crystal & symmetry & case & experimental value & functional & remark & result \\
\hline
BaI$_4$O$_{12}$Pd & P1 & - & volume 16.60 Å³/atom (293 K, diffraction) & vdW-DF3-opt2 & - & mean atomic volume 16.0 A^3/atom \\
GeIn$_2$Li$_2$Se$_6$ & Cc & - & band gap 2.3 eV & BEEF-vdW & - & computed direct band gap 1.23 eV \\
gillespite I (BaFeO$_{10}$Si$_4$) & - & - & bulk modulus 62 GPa (gillespite I (tetragonal), single crystal, isothermal, static compression) & LAK, Reuss's bound, as under hydrostatic pressure & - & bulk modulus B 84 GPa \\
Ca3Al2Si3O12 & Ia-3d & - & - & HSE06+D3 & - & computed direct band gap 7.26 eV \\
CsCl-type cesium bromide & - & geometry: r2SCAN-rVV10 & band gap 7.3 eV (CsCl type, mostly low-temperature values) & CAM-B3LYP & - & computed direct band gap 8.64 eV \\
Cr & Im-3m & - & shear modulus 115.4 GPa, Young's modulus 279 GPa (300 K, bulk), Poisson's ratio 0.21 (polycrystal, 295 K), C11 350 GPa (bcc, single crystal, 298 K), C12 67.8 GPa (single crystal, 300 K) & PBE+D3 & - & effective isotropic shear modulus μ 138 GPa; effective isotropic Young modulus Y 342 GPa; ν (polycrystalline) 0.241; single-crystal elastic constant C11 487 GPa; single-crystal elastic constant C12 86.5 GPa; single-crystal elastic constant C13 86.5 GPa \\
β-lead fluoride & - & - & C44 24.54 GPa (fluorite, single crystal) & rVV10 & - & single-crystal elastic constant C33 107 GPa; single-crystal elastic constant C44 21.0 GPa; single-crystal elastic constant C66 21.0 GPa \\
ordered scheelite-type bismuth iron molybdate & - & - & - & r2SCAN+D4 & in its own antiferromagnetic order & net magnetization 0.00 μB per atom \\
H$_4$Mg$_{10}$O$_{18}$Si$_3$ & Pnn2 & - & volume 8.94 Å³/atom (diffraction) & MS2 & - & mean atomic volume 8.8 A^3/atom \\
intermetallic NdIr$_2$ & Fd$\bar{3}$m & - & formation enthalpy -202.8 kJ/mol, or -0.7006 eV/atom (powder, direct synthesis calorimetry) & LAK & - & formation energy -0.79 eV/atom \\
gadolinium cuprate & I4/mmm & - & - & BLYP & in its own antiferromagnetic order & net magnetization 0.00 μB per atom \\
B$_2$O$_{10}$Pb$_4$S & P2$_1$/c & - & - & r2SCANh & - & formation energy -1.80 eV/atom \\